Simulation summary

Q: What does GGA-PBEsol give for MgAgAs-type LuPtSb?
A: The density is 12.16 g/cm³, the mean distance to the nearest neighbour is 2.794 Å, the lattice constant a is 6.452 Å and the mean distance from the Lu site to its 4 nearest neighbours is 2.794 Å.
In experiments on it, a = 6.457 Å (half-Heusler C1b).